Computed values

According to r²SCAN, intermetallic LuScIn (P4/nmm) has a D_calc of 7.190 g/cm3, an average nearest-neighbor distance ⟨dNN⟩ of 3.072 Å, a cell length a of 4.386 Å, a unit-cell parameter c of 8.038 Å and a mean Lu-site bond distance (CN = 9) of 3.339 Å. At the r²SCAN level, RuRh3 (Cmmm) shows an average volume per atom of 13.7 Å³/atom. According to PBEsol, magnesium palladium oxide (MgPdO3) (P6_322) has a directional harmonic mean hole mass ⟨1/mh*⟩⁻¹ of 3.698 m_e, a modulus of rigidity (Hill average) of 50.16 GPa, an E_Hill of 132.1 GPa, a stiffness matrix element C11 of 174.1 GPa and a stiffness matrix element C12 of 79.58 GPa. At the PBEsol level, alpha-cadmium diphosphide (uniaxial [010] strain of -1.5%) shows a min. optical phonon freq. at Γ (imag. as negative) of 56.67 cm-1, an orientationally averaged electronic relative permittivity εr,∞ of 10.06 and a zero-frequency electronic refractive index (directional average) of 3.172. Experimentally, unstrained CdP2 (P43212) has a refractive index of 3.281 (single crystal, at 632.8 nm, along c, 293 K). Experimentally, unstrained CdP2 (tetragonal) has an electronic permittivity of 8.1 (single crystal, in the basal plane, 300 K, infrared reflectivity oscillator fit). At the HSE06+D3(BJ) level, VTe2 (R3m) shows an average volume per atom of 23.4 Å³/atom. When VTe2 (C2/m) is measured, the volume is 24.47 Å³/atom (diffraction). At the r2SCAN+D3(BJ) level, La4Te3SeCl4 (Fmm2) shows a directional harmonic mean hole mass ⟨1/mh*⟩⁻¹ of 0.462 m_e and a highest Γ-point phonon frequency of the simulation cell of 211.9 cm-1. At the PET-OMAD-S (machine-learned potential) level, tungsten ruthenium silicide (WRuSi2) (P-6m2) (remark: without LO-TO splitting) shows a highest optical phonon frequency at Γ of 459 cm-1. According to r²SCAN, rubidium palladium selenide (Rb2PdSe2) (Immm) has a static dielectric constant ε0 of 8.9. According to PET-OMat-S (machine-learned potential), titanium indium carbide (Ti2InC) (P6_3/mmc) (uniaxial [0001] strain of -2.25%) (remark: without LO-TO splitting) has a highest optical phonon frequency at Γ of 634 cm-1. At the PET-OMAD-S (machine-learned potential) level, Hg2Zn2SSe2Te (Pmm2) shows a K0 of 55 GPa. According to PBEsol, Ag2B2SeTe3 (C2) (remark: doubtful) has an orientationally averaged electronic relative permittivity εr,∞ of 11.55 and a zero-frequency electronic refractive index (directional average) of 3.398. At the PBEsol level, HgCuNaSiSSe3 (P1) shows an elastic Debye temperature θD of 196.2 K. At the PBEsol level, silver mercury indium sulfide (AgHg2InS4) (I-42m) shows a modulus of rigidity (Hill average) of 15.93 GPa, an E_Hill of 44.00 GPa, a stiffness matrix element C11 of 73.56 GPa, a stiffness matrix element C12 of 56.15 GPa, a stiffness matrix element C13 of 55.86 GPa and a stiffness matrix element C33 of 72.90 GPa. According to r²SCAN, strontium tin telluride (Sr4SnTe5) (R-3m) has an electron band mass of 0.30 m_e. At the HSE06 level, AcRbSeTe (R3m) shows a calculated E_gap of 2.77 eV. At the SevenNet-0 (machine-learned potential) level, Sc6SiGeC2 (Fm-3m) ((001) biaxial strain, ε = +1.6%) shows a ΔE vs. the undeformed cell of 4.723 meV atom⁻¹ and a mean in-plane stress σ∥ (positive = tensile) of 2.628 GPa.